Q: What does GGA-PBEsol give for Mg2 S3 Se1 Zn2 (P3m1, #156)?
A: The formation energy is -1.1 eV per atom.

Task: estimate the r²SCAN+D3(BJ) result for Hg2STe (R3m) (remark: doubtful: it includes the strain energy of another functional's geometry).
Answer: formation energy -0.2 eV per atom

Task: estimate the GGA-PBEsol result for Ag4 In5 Sn3 (Cm, #8).
Answer: formation energy 0.0 eV per atom

Task: estimate the GGA-PBE result for Pb4 Se5 Sn1 (I4/mmm, #139).
Answer: formation energy -0.5 eV per atom

Task: estimate the r²SCAN result for Al1 Ga1 S3 (R-3, #148) (remark: doubtful: it includes the strain energy of another functional's geometry).
Answer: formation energy -0.9 eV per atom

Task: estimate the optB86b-vdW result for Nb1 O8 V3 (Pmm2, #25) (remark: doubtful: it includes the strain energy of another functional's geometry).
Answer: formation energy -2.5 eV per atom

Q: What does LDA give for S3 Te1 Zn4 (Amm2, #38)?
A: The formation energy is -0.8 eV per atom.

Q: What does GGA-PBEsol give for In5AlP6 (Pmm2)?
A: The formation energy is -0.3 eV per atom.

Q: What does GGA-PBEsol give for Al1 Ga1 Sb2 (P3m1, #156)?
A: The formation energy is -0.1 eV per atom.

Q: What does SevenNet-l3i5+D3(BJ) (machine-learned potential) give for Ga1 In1 Se2 (P6₃mc, #186)?
A: The formation energy is -0.5 eV per atom.

Task: estimate the GGA-PBEsol result for rock-salt zirconium nitride (Fm-3m, #225) (remark: doubtful: it includes the strain energy of another functional's geometry).
Answer: formation energy -2.0 eV per atom
In experiments on it, the formation enthalpy is -367.8 kJ/mol (powder, combustion calorimetry).

Q: What does GGA-PBE give for Br1 P1 Ti2 (P-6m2, #187)?
A: The formation energy is -0.9 eV per atom.

Q: What does MACE-MPA-0 (machine-learned potential) give for Ge3 N8 Si1 Sn2 (C2, #5)?
A: The formation energy is -0.1 eV per atom.

Q: What does GGA-PBEsol give for rutile osmium dioxide?
A: The formation energy is -1.0 eV per atom.
As measured, OsO2 (P42/mnm) has a formation enthalpy of -295.8 kJ/mol, or -1.022 eV/atom (298.15 K, solid-electrolyte emf with DSC heat capacity).

Q: What does PET-MAD-S 1.6+D3(BJ) (machine-learned potential) give for a nanosheet of S7 Se1 Sn4 (Pm, #6) (1 layer)?
A: The formation energy is -0.5 eV per atom.

Q: What does GGA-PBE give for Co4 Fe3 Ni1 (Amm2, #38) (remark: doubtful: it includes the strain energy of another functional's geometry)?
A: The formation energy is 0.1 eV per atom.

Q: What does GGA-PBE give for Pt1 Si2 Ti1 (Pmc2₁, #26)?
A: The formation energy is -0.5 eV per atom.

Q: What does WC give for Mn2SbBi (P-6m2) (remark: doubtful: it includes the strain energy of another functional's geometry)?
A: The formation energy is 0.2 eV per atom.

Q: What does GGA-PBE give for Cd5 O6 Zn1 (C2/m, #12)?
A: The formation energy is -1.0 eV per atom.

Task: estimate the GGA-PBEsol result for Co2 Ga2 Mn3 N2 Zn1 (Fmmm, #69) (remark: doubtful: it includes the strain energy of another functional's geometry).
Answer: formation energy -0.1 eV per atom

Q: What does PBE+D3(BJ) give for Zn2SnGeO6 (R3) (remark: doubtful: it includes the strain energy of another functional's geometry)?
A: The formation energy is -1.6 eV per atom.

Task: estimate the LDA result for CrSi2-type tantalum digermanide (remark: doubtful: it includes the strain energy of another functional's geometry).
Answer: formation energy -0.3 eV per atom

Task: estimate the GGA-PBE result for Ge1 Si1 Sn2 (P3m1, #156).
Answer: formation energy 0.2 eV per atom

Task: estimate the GGA-PBEsol result for Al1 Co8 Nb1 Ta2 (C2/m, #12).
Answer: formation energy -0.3 eV per atom

Q: What does GGA-PBEsol give for Nb1 O4 Ti1 (Imm2, #44)?
A: The formation energy is -2.8 eV per atom.

Q: What does PET-OMat-S (machine-learned potential) give for δ-TaNi₃?
A: The formation energy is -0.4 eV per atom.

Q: What does vdW-DF-C09 give for Al2 La1 Lu1 O6 (R3, #146)?
A: The formation energy is -3.6 eV per atom.

Q: What does MACE-MPA-0+D3(BJ) (machine-learned potential) give for O8 Si1 Ti3 (Immm, #71)?
A: The formation energy is -3.1 eV per atom.

Q: What does r²SCAN give for As1 S1 Zn1 (Pnma, #62)?
A: The formation energy is -0.4 eV per atom.

Task: estimate the MACE-MPA-0 (machine-learned potential) result for aluminium sulfide (R-3c, #167).
Answer: formation energy -1.0 eV per atom
As measured, Al2S3 (P61) has a formation enthalpy of -172.9 kcal/mol (298 K, combustion microbomb calorimetry).

Task: estimate the SevenNet-l3i5 (machine-learned potential) result for NiAs-type chromium antimonide.
Answer: formation energy 0.0 eV per atom
Experiment gives it a formation enthalpy of -0.03109 eV/atom (powder, 298 K, high-temperature direct synthesis calorimetry).

Q: What does PBE+D3 give for S1 Se1 Zn2 (P6₃mc, #186) (remark: doubtful: it includes the strain energy of another functional's geometry)?
A: The formation energy is -0.8 eV per atom.